[an estimate of Ce³⁺'s light (r²SCAN+U ΔSCF and a learned potential's force constants)] monoclinic Ba₂Si₃O₈ (dibarium trisilicate) [P2₁/c]: estimated ΔE_Stokes(Ce³⁺) = 0.19 eV, estimated bandwidth of each component of the Ce³⁺ emission doublet at 300 K = 176 meV
[an estimate of Ce³⁺'s light (PBEsol ΔSCF and a learned potential's force constants)] orthorhombic Y₂SiO₄S [Pbcm]: estimated ΔE_Stokes(Ce³⁺) = 0.12 eV, estimated bandwidth of each component of the Ce³⁺ emission doublet at 300 K = 145 meV